r²SCAN-L predicts that Si substituting for B in CaInB2O6 (space group R-3) (1 in 8) (remark: doubtful: it includes the strain energy of another functional's geometry) has a substitutional energy of -1.34 eV.
r²SCAN+rVV10 gives Ga substituting for Ge (Ga_Ge) in BaPd3Ge (space group Imma) (1 in 6) a substitutional energy of -0.01 eV.
PBEsol gives the (010) surface of Ba2SrWO6 (space group C2/m) (6.0 Å film) an ionization potential (IP) of 4.52 eV.
PBEsol gives Pb substituting for Bi (Pb_Bi) in IrBiS (space group P213) (1 in 16) a calculated largest energy gap near the Fermi level of 0.587 eV and a calculated occupied-unoccupied gap of 0.000 eV.
r²SCAN+rVV10 gives Hf substituting for Zr in ZrHg (space group P4/mmm) (1 in 16) a substitutional energy of 0.31 eV.
LDA gives a neutral Pt-on-Ti antisite (10-fold site) in Ti2PtNiSi2 (space group R3m) (24-atom cell, from the pure elements) (remark: doubtful: it includes the strain energy of another functional's geometry) a defect formation energy of 3.51 eV.
r²SCAN gives the VWFe2(110) surface (space group P4/mmm) (3.9 Å film) (remark: doubtful) a calculated energy band gap of 0.00 eV.
PBEsol predicts that the (100) surface of NaCuF3 (space group Pnma) (8.3 Å film) has an electron work function of 6.25 eV.
HSEsol predicts that the CoAuIn(11-20) surface (space group P3m1) (8.9 Å film) has a calculated energy band gap of 0.00 eV.
rVV10 gives Cl substituting for Te (site 1 of 7) in TiMo3STe7 (space group Pm) (1 in 14) an a-axis lattice constant of 6.202 Å, a length of lattice vector b of 3.558 Å, a lattice parameter c of 13.81 Å, an average distance from the dopant site to its 3 nearest neighbors of 2.526 Å and a relative change in mean atomic volume of -2.439 %.
BEEF-vdW predicts that the La3IrNi2Sn3(10-10) surface (space group P-62m) (6.4 Å film) has a DOS within ~0.2 eV of E_F of 0.776 states/eV per atom.
LDA predicts that the PbSn2S2Se(001) surface (space group Cmc21) (8.8 Å film) has a conduction band minimum below the vacuum level of 4.00 eV.
optB88-vdW gives N substituting for C (N_C) (site 2 of 3) in TiTa2V3C3 (space group P3m1) (8.33% N) a DOS within ~0.4 eV of E_F of 0.630 states/eV per atom.
PBEsol predicts that RhNi3 (space group P63/mmc) has a ΔH_f of 0.05 eV/atom.
HSE06 predicts that Ti2Al5 (space group C2/m) has a DOS within ~0.2 eV of E_F of 0.417 states/eV per atom.
PBEsol predicts that neutral antisite Co on the Ir sublattice (Co_Ir) (site 2 of 3) in WIr2Co (space group Amm2) (32-atom cell) has a mean outward NN displacement Δr around the defect of -0.029 Å and a maximum host-atom displacement Δr_max of 0.042 Å.
PBEsol gives a neutral Si-on-C antisite in Sn2Si5C (space group Pm) (32-atom cell, from the pure elements) a defect formation energy of -2.59 eV.
MN12-SX gives SiSTe (space group P21/c) an optical absorption threshold at 10 per micron of 3.166 eV, a R(589 nm) of 20.13 %, an index of refraction at 589 nm of 2.628, an optical extinction coefficient at a wavelength of 589 nm of 0.000, an index of refraction at 193 nm of 2.395 and an optical extinction coefficient at a wavelength of 193 nm of 1.728.
HSE06 predicts that Heusler Co2FeSi has a DOS within ~0.4 eV of E_F of 0.114 states/eV per atom and a maximum site-projected spin moment of 3.314 μ_B. Measurements on it find an ordered moment of 2.6 μB (L2_1 full Heusler, for Fe, 300 K, XMCD at L2).
HSE06+D3 predicts that a sheet of Pt4S3Se5 (space group Cm) (1 layer) (remark: doubtful) has a conduction band minimum below the vacuum level of 3.95 eV.
PBEsol gives the MgCo2B2(100) surface (space group I4/mmm) (6.9 Å film) a γ_surf of 2.79 J m-2.
PBEsol predicts that Y substituting for Nb (Y_Nb) in Nb3Au (space group Pm-3n) (1 in 24) has a DOS within ~0.4 eV of E_F of 1.100 states/eV per atom.
r²SCAN gives In substituting for Si (In_Si) in MnFeSi2 (space group Fm-3m) (1 in 16) (remark: doubtful) a net spin magnetization integrated over the cell of 5.054 μ_B and a maximum site-projected spin moment of 0.865 μ_B.
rSCAN gives the ZrSnS4(110) surface (space group Imma) (10.3 Å film) (remark: doubtful: it includes the strain energy of another functional's geometry) a γ_surf of 0.39 J m-2.
PBEsol+D3(BJ) gives In substituting for Sn (In_Sn) (next to 5 S and 1 Te) in Sn4S6SeTe (space group Cm) (1 in 8) (remark: doubtful: it includes the strain energy of another functional's geometry) a substitutional energy of 0.43 eV.
r²SCAN predicts that LaIrZn (space group Pnma) has an a-axis lattice constant of 7.176 Å, a length of lattice vector b of 4.178 Å, a lattice parameter c of 8.280 Å, a D_calc of 10.61 g/cm^3, an average nearest-neighbour interatomic distance of 2.779 Å and a minimum distance between any two atoms of 2.665 Å.
HSE06 gives oP10-FeB4 a DOS within ~0.4 eV of E_F of 0.206 states/eV per atom.
optB86b-vdW predicts that NaCl-type ScSe has a DOS within ~0.4 eV of E_F of 0.663 states/eV per atom.
r²SCAN gives U3O8 (space group P-31m) (remark: doubtful) a DOS within ~0.4 eV of E_F of 0.477 states/eV per atom and a spin polarization near the Fermi level of 89.31 %.
RS-DDH gives Cl substituting for O (Cl_O) (5-fold site) in RbLiCrO4 (space group P31c) (1 in 24) a net spin magnetization integrated over the cell of 1 μ_B and a maximum site-projected spin moment of 0.994 μ_B.
HSEsol predicts that a (100) film of BaInP (about 8 Å thick (on the ordered crystal's own axes), with Sr for the outermost Ba) (remark: doubtful) has a DOS within ~0.2 eV of E_F of 0.228 states/eV per atom.
r²SCAN gives Sn2SSe2Te (space group Imm2) an a-axis lattice constant of 7.701 Å, a length of lattice vector b of 8.024 Å and a lattice parameter c of 10.94 Å.